According to HISS, anti-CdI2-type Ti₂O (-1% uniaxial strain along [1-100]) has a computed band gap of 0.0 eV.
At the r2SCAN level, Y₃TiN₄ (space group #65) (on the lattice of Y3ZrN4) shows a computed band gap of 0.0 eV.
According to r2SCAN-L, K₂Te (space group #225) (+1.5% uniaxial strain along [001]) has a computed band gap of 2.4 eV.
According to r2SCAN+SOC, W2Mo2Si7Ge (space group I4mm) (at 3 GPa) has a computed band gap of 0.0 eV.
According to LDA, ScAuTe₃ (space group #36) has a computed band gap of 0.0 eV.
At the HSE06 level, Sr₂Al₂Si₂PN₅ (space group #1) shows a computed band gap of 3.8 eV.
According to vdW-DF3-opt1, Ag₂LiInBr₂Cl₄ (space group #1) has a computed band gap of 1.5 eV.
According to r2SCAN, SrIn₂O₄ (space group #62) (-2% biaxial strain in the (010) plane) has a computed band gap of 2.7 eV. Experiment gives unstrained SrIn2O4 (orthorhombic, Pnma) a band gap of 3.8 eV (powder, UV-vis diffuse reflectance).
At the optB88-vdW level, LaPtAsF (space group #129) shows a computed band gap of 0.0 eV.
According to Hartree-Fock, Ba₂SrWO₆ (space group #12) has a computed band gap of 12.6 eV.
At the M06-2X level, Sb₄SSeTe₄ (space group #8) shows a computed band gap of 2.5 eV.
At the HSE12 level, AcSCl (space group #216) (+0.5% biaxial strain in the (111) plane) shows a computed band gap of 5.1 eV.